| formula | symmetry | system | method | remark | result | measured |
|---|---|---|---|---|---|---|
| InScO$_3$ | R32 | +1% uniaxial strain along [1-100] | DFT (PBEsol) | - | a-axis length 5.434 Å; c 14.41 Å; ρ 5.657 g/cc; mean distance to the closest neighbouring atom 2.092 Å; minimum distance from Sc to its nearest neighbors 2.063 Å; longest Sc bond length in the first coordination shell 2.193 Å | - |
| Hf$_2$SeSF$_4$ | P4/mmm | - | rev-vdW-DF2 | - | volume 20.9 Å3/atom | - |
| ordered Zr$_{0.75}$Ti$_{0.25}$C | Pm-3m | - | PET-OMat-S (machine-learned potential) | - | volume 12.4 Å3/atom | - |
| Co$_3$S$_4$ | Fd-3m | - | DFT (r2SCAN) | without LO-TO splitting | highest-frequency Γ mode without LO–TO splitting 412 1/cm | Co3S4 (cubic thiospinel, Fd-3m): highest zone-centre phonon 389 cm⁻¹ (film, Raman spectroscopy) |
| Pd$_2$SrAsSb | I4mm | - | LAK | doubtful: it includes the strain energy of another functional's geometry | E$_{form}$ -0.71 eV atom⁻¹ | - |
| β-GaSe | P63/mmc | - | hybrid DFT (HSE06) | - | calculated VBM–CBM gap 1.71 eV | band gap 2.0 eV |
| Pt2Ge | P63/mmc | at 4.5 GPa | DFT (PBEsol) | - | calculated VBM–CBM gap 0.00 eV | - |
| NiCo$_2$Ge$_2$Si | P3m1 | - | DFT (PBE) | doubtful: it includes the strain energy of another functional's geometry | E$_{form}$ -0.09 eV atom⁻¹ | - |
| ordered In$_{0.25}$Al$_{0.75}$Sb | Pmm2 | - | DFT (PBE) | - | volume 31.7 Å3/atom | - |
| HfZrTiN3 | Imm2 | +1.6% uniaxial strain along [100] | PET-OMAD-S (machine-learned potential) | - | E$_{strained}$ − E$_{unstrained}$ 2.630 meV atom⁻¹; uniaxial tensile stress (negative in compression) 4.848 GPa | - |
| Hf2ZrAl | Pmm2 | +1.6% biaxial strain in the (010) plane, other dimensions held | PET-MAD-S 1.6 (machine-learned potential) | - | E$_{strained}$ − E$_{unstrained}$ 7.803 meV atom⁻¹; average in-plane stress (tensile positive) 3.549 GPa | - |
| InAlSb2 | R-3m | - | DFT (LDA) | - | calculated VBM–CBM gap 0.00 eV | - |
| Mg2CdHgTe4 | Cm | - | DFT (PBEsol) | - | direction-averaged hole mass m$_h$ (harmonic mean) 0.235 m_e | - |
| TiOF$_2$ | P4/mmm | at 3 GPa | PET-OMAD-S (machine-learned potential) | - | volume 13.6 Å3/atom | - |
| RbAsF$_6$ | R-3 | at 3 GPa | PBE+D3(BJ) | - | calculated VBM–CBM gap 5.03 eV | - |
| anti-CdCl2-type Cs$_2$O | - | +2.4% biaxial strain in the (0001) plane, other dimensions held | DFT (r2SCAN) | - | E$_{strained}$ − E$_{unstrained}$ 3.620 meV atom⁻¹; average in-plane stress (tensile positive) 0.667 GPa | - |
| 3R-WS$_2$ | - | +2% biaxial strain in the (10-10) plane | SevenNet-l3i5+D3(BJ) (machine-learned potential) | without LO-TO splitting | highest-frequency Γ mode without LO–TO splitting 433 1/cm | unstrained WS2 (P63/mmc): highest zone-centre phonon 438.3 cm⁻¹ (powder, 300 K, infrared reflectance) |
| ordered In$_{0.25}$Ga$_{0.25}$Al$_{0.5}$N | P-4m2 | - | DFT (r2SCAN) | - | volume 11.8 Å3/atom | - |
| TiMo2ReS8 | Pmm2 | -1% biaxial strain in the (010) plane | DFT (LDA) | - | mean density of states in a window of roughly ±0.4 eV centred on E$_F$ 0.454 states/eV per atom | - |
| WTaSi$_4$ | Cmmm | -1.5% uniaxial strain along [001] | DFT (PBEsol) | - | volume 13.7 Å3/atom | - |
| Hg4Te3Se | P-43m | +1.6% uniaxial strain along [110] | DFT (LDA) | - | ρ 8.111 g/cc; mean distance to the closest neighbouring atom 2.716 Å; minimum distance from Se to its nearest neighbors 2.672 Å; longest Se bond length in the first coordination shell 2.677 Å; mean transverse normal strain -0.592 % | - |
| PrOCl | P4/nmm | +1.5% biaxial strain in the (001) plane | DFT (LDA) | - | a-axis length 3.976 Å; c 6.574 Å; ρ 6.148 g/cc; mean distance to the closest neighbouring atom 2.529 Å; minimum distance from O to its nearest neighbors 2.302 Å; longest O bond length in the first coordination shell 2.302 Å | unstrained PrOCl (PbFCl type, P4/nmm): a = 4.04, c = 6.79 Å |
| PbMgRh$_2$Li$_4$ | R3m | - | DFT (PBE) | - | E$_{form}$ -0.25 eV atom⁻¹ | - |
| α-cristobalite SiO$_2$ | - | +1.5% biaxial strain in the (001) plane, other dimensions held | DFT (PBEsol) | - | mean distance to the closest neighbouring atom 1.620 Å; minimum distance from Si to its nearest neighbors 1.620 Å; longest Si bond length in the first coordination shell 1.620 Å | - |